[r2SCAN+rVV10 shifted to the HSE06 gap] tetragonal Ag2 Ge1 Te4 Zn1 (I-4): refractive index at 589 nm (across c) = 2.93, refractive index at 589 nm (along c) = 2.67
[r2SCAN+rVV10 shifted to the HSE06 gap] orthorhombic Ag1 Cs1 S3 Th1 (Cmcm): refractive index at 589 nm (along a) = 2.48, refractive index at 589 nm (along b) = 2.27, refractive index at 589 nm (along c) = 2.47
[r2SCAN+rVV10 shifted to the HSE06 gap] darapskite (Na3(NO3)(SO4)·H2O): refractive index at 589 nm (along b) = 1.43, refractive index at 589 nm (at 28° from c) = 1.55, refractive index at 589 nm (at 15° from a) = 1.55 [experiment: refractive index 1.481 (darapskite, at 589 nm, single listed index)]
[r2SCAN shifted to the HSE06 gap] monoclinic Cl1 H3 Li4 O3 (P2_1/m): refractive index at 589 nm (along b) = 1.50, refractive index at 589 nm (at 41° from a) = 1.50, refractive index at 589 nm (at 37° from c) = 1.51
[r2SCAN+rVV10 shifted to the HSE06 gap] CsMgPS4 (P21/m): refractive index at 589 nm (at 30° from c) = 2.15, refractive index at 589 nm (along b) = 2.17, refractive index at 589 nm (at 11° from a) = 2.22
[r2SCAN+rVV10 shifted to the HSE06 gap] rhombohedral B2 O6 Tl2 Zr1 (R-3m): refractive index at 589 nm (across c) = 2.17, refractive index at 589 nm (along c) = 2.04
[r2SCAN shifted to the HSE06 gap] tetragonal Ag1 Al1 Se4 Zn2 (I-42m): refractive index at 589 nm (across c) = 2.65, refractive index at 589 nm (along c) = 2.66
[r2SCAN shifted to the HSE06 gap] monoclinic Cm4VO4Se4 (C2/m): refractive index at 589 nm (at 7° from c) = 2.43, refractive index at 589 nm (nearly perpendicular to the bc plane) = 2.96, refractive index at 589 nm (along b) = 3.05
[r2SCAN+rVV10 shifted to the HSE06 gap] tetragonal Br2 Cu1 Fr1 (P4_2/m): refractive index at 589 nm (across c) = 1.68, refractive index at 589 nm (along c) = 1.69
[r2SCAN shifted to the HSE06 gap] hexagonal O9 Rh2 Se3 (P6_3/m): refractive index at 589 nm (across c) = 2.19, refractive index at 589 nm (along c) = 2.50
[r2SCAN+rVV10 shifted to the HSE06 gap] FrCl4F (C2/m): refractive index at 589 nm (along b) = 1.49, refractive index at 589 nm (at 37° from c) = 1.50, refractive index at 589 nm (at 43° from a) = 2.30
[r2SCAN+U shifted to the HSE06 gap] triclinic Co1 La2 O8 Ru1 (P-1): refractive index at 589 nm (at 21° from a) = 3.26, refractive index at 589 nm (at 18° from c) = 3.47, refractive index at 589 nm (at 24° from b) = 4.37
[r2SCAN+rVV10 shifted to the HSE06 gap] triclinic C10H8N2O2S (P-1): refractive index at 589 nm (at 45° from a) = 1.62, refractive index at 589 nm (at 36° from c) = 1.92, refractive index at 589 nm (at 46° from a) = 2.22
[r2SCAN+rVV10 shifted to the HSE06 gap] LuI3 (R-3): refractive index at 589 nm (across c) = 2.21, refractive index at 589 nm (along c) = 2.17
[r2SCAN shifted to the HSE06 gap] GdYO2Cl2 (P4mm): refractive index at 589 nm (across c) = 1.99, refractive index at 589 nm (along c) = 1.95
[r2SCAN+rVV10 shifted to the HSE06 gap] C12H10CrO6 (P21): refractive index at 589 nm (along c) = 1.86, refractive index at 589 nm (along b) = 1.89, refractive index at 589 nm (perpendicular to the bc plane) = 2.03
[r2SCAN+rVV10 shifted to the HSE06 gap] monoclinic HgC4N2H4Br2 (C2/m): refractive index at 589 nm (nearly perpendicular to the ab plane) = 1.92, refractive index at 589 nm (along b) = 1.96, refractive index at 589 nm (at 6° from a) = 2.17
[r2SCAN shifted to the HSE06 gap] Al2O3 (Pbcn): refractive index at 589 nm (along a) = 1.75, refractive index at 589 nm (along b) = 1.75, refractive index at 589 nm (along c) = 1.76 [experiment: Al2O3 (R-3c): refractive index 1.768 (at 590 nm, in the basal plane); Al2O3 (corundum, R-3c): refractive index 1.755 (single crystal, along c, ruby)]
[r2SCAN shifted to the HSE06 gap] monoclinic Ge1 O2 (C2/m): refractive index at 589 nm (along c) = 1.86, refractive index at 589 nm (along a) = 1.91, refractive index at 589 nm (along b) = 1.96 [experiment: Ge1 O2 (P3221): refractive index 1.695 (single crystal, at 589 nm, in the basal plane, polarizing microscope); Ge1 O2 (α-quartz type, P3121): refractive index 1.735 (along c)]
[r2SCAN shifted to the HSE06 gap] triclinic Li1 O16 Rb3 Ti7 (P1): refractive index at 589 nm (perpendicular to the ab plane) = 1.96, refractive index at 589 nm (at 57° from a) = 2.04, refractive index at 589 nm (at 32° from b) = 2.16
[r2SCAN+U+rVV10 shifted to the HSE06 gap] trigonal Br6 V1 Zr1 (P-31m): refractive index at 589 nm (across c) = 2.08, refractive index at 589 nm (along c) = 2.58
[r2SCAN+U+rVV10 shifted to the HSE06 gap] trigonal Cl6 Cr1 Ge1 Tl1 (P312): refractive index at 589 nm (across c) = 2.11, refractive index at 589 nm (along c) = 2.07
[r2SCAN+rVV10 shifted to the HSE06 gap] monoclinic C9H10BF3N3P (P2_1): refractive index at 589 nm (at 40° from c) = 1.66, refractive index at 589 nm (along b) = 1.75, refractive index at 589 nm (at 44° from a) = 1.91
[r2SCAN+rVV10 shifted to the HSE06 gap] monoclinic As3 Ba1 Cs1 (C2/m): refractive index at 589 nm (along a) = 2.62, refractive index at 589 nm (perpendicular to the ab plane) = 3.15, refractive index at 589 nm (along b) = 3.20